Formula  Space group  System  Method  Remark  Magnetic moment per atom [Bohr magnetons per atom]  experimental value
CoAg  Cmmm  -  WC  -  0.9  -
CoV2RuO6  R3  +1% biaxial strain in the (0001) plane  r2SCAN  doubtful: the run may have ended in a false, metastable or unconverged electronic or spin state  0.4  -
Ba6MnCo3O12  C2  -  r2SCAN  -  0.3  -
D03 Fe3Ge  -  -  PW91  -  1.3  saturation moment per atom 1.323 μB (saturation magnetisation)